First-principles data

compound, space group, system, functional, remark, result, experiment
Ni2MnHg, Fm-3m, -, DFT (PBE), -, formation energy per atom 0.11 eV atom⁻¹, -
orthorhombic NiPtGeSi, "Pmc2_1, #26", uniaxially strained by +1% along [001], DFT (PBEsol), -, electronic density of states near the Fermi level (within about 0.2 eV) 0.240 states/eV per atom; elastic strain energy 0.676 meV per atom; uniaxial normal stress (compression negative) 1.736 GPa, -
PbHfO2S, P4/mmm, at 3 GPa, DFT (PBEsol), -, computed band gap 1.27 eV, -
GeSSe, -, "sheet, under an in-plane biaxial strain of +3%", SCAN, -, elastic strain energy 19.81 meV per atom; average in-plane stress (tensile positive) 2.910 N/m, -
tetragonal ordered Hf0.75Zr0.25O2, "P-42m, #111", biaxially strained by -2.25% in the (001) plane, r2SCAN meta-GGA, doubtful, elastic strain energy 21.93 meV per atom, -
orthorhombic MgGeO2, "Amm2, #38", -, PBE+D3(BJ), -, formation energy per atom -1.74 eV atom⁻¹, -
hexagonal cadmium telluride, "P6_222, #180", -, PBE+D3(BJ), -, computed band gap 0.18 eV, "CdTe (zincblende, F-43m): band gap = 1.43 eV (298 K)"
Al4Sb3P, P-43m, P-42m order, HSE06@PBE, -, computed band gap 1.44 eV, -
15R-SiC, R3m, +1% uniaxial strain along [0001], WC, -, orientationally averaged effective hole mass (harmonic average) 0.715 m₀, "unstrained SiC (6H, P63mc): hole mass = 1 m_e"
Cd4SeTe3, C2/m, -, r2SCAN meta-GGA, -, electronic density of states near the Fermi level (within about 0.2 eV) 0.339 states/eV per atom, -
ilmenite-type ZnSnO3, R-3, -, DFT (PBE), -, Hill shear modulus 34.19 GPa; VRH Young's modulus 94.96 GPa; elastic stiffness c11 264.5 GPa; elastic stiffness c12 130.1 GPa; elastic stiffness c13 81.87 GPa, -
K2PO3F, Pnma, -1.2% uniaxial strain along [100], DFT (PBEsol), -, volume per atom 16.1 Å³ per atom, unstrained K2PO3F (Pnma): volume = 16.29 Å³/atom (diffraction)
orthorhombic sodium germanate, "Cmc2_1, #36", -, r2SCAN+D3(BJ), -, orientationally averaged effective hole mass (harmonic average) 3.396 m₀, -
BiSnSbTe4, -, "sheet, under an in-plane biaxial strain of +3%", PW91, -, conduction-band effective mass 0.10 m₀, -
Pb2HfTiO6, P4mm, -, PBEsol+U, -, B_0 125 GPa, -
ordered W0.5Mo0.5O3, -, "sheet, under an in-plane biaxial strain of +1%", HSE06 hybrid DFT, doubtful, EA 7.18 eV, -
Ge3Si5, Cmm2, -0.8% uniaxial strain along [010], MACE-MPA-0 (machine-learned potential), -, elastic strain energy 0.517 meV per atom; uniaxial normal stress (compression negative) -0.965 GPa, -
orthorhombic ordered Sn0.5Ge0.5O2, "Cmmm, #65", "(001) plane strained biaxially by +2%, remaining dimensions unchanged", rigid-ion Morse (force field), -, softest optical mode frequency at q = 0 (negative if unstable) 155.6 cm-1, -
hexagonal Ga2NBr, "P-6m2, #187", -, PET-MAD-S 1.6 (machine-learned potential), doubtful: it includes the strain energy of another functional's geometry, formation energy per atom -0.24 eV atom⁻¹, -
monoclinic WSnO5, "Pm, #6", -, r2SCAN meta-GGA, doubtful, conduction-band effective mass 0.67 m₀, -
tetragonal Ge2SiC, "P-4m2, #115", biaxially strained by -2% in the (100) plane, optB86b-vdW, -, computed band gap 0.00 eV, -
YScGaN3, P3m1, on the lattice of YScInN3, GW (G₀W₀@PBE), -, computed band gap 1.65 eV, -
α-germanium selenide, "Pnma, #62", uniaxially strained by +0.75% along [001], DFT-LDA, doubtful: it relaxed to a cell whose proportions differ from the given one's by over 8%, conduction-band effective mass 0.17 m₀, -
SiTi, Fm-3m, -1.5% biaxial strain in the (001) plane, r2SCAN meta-GGA, -, electronic DOS g(E_F) 0.209 states/eV per atom; average v_F 3.454 10⁵ m/s; elastic strain energy 6.766 meV per atom; ⟨σ_∥⟩ (tension positive) -4.564 GPa, -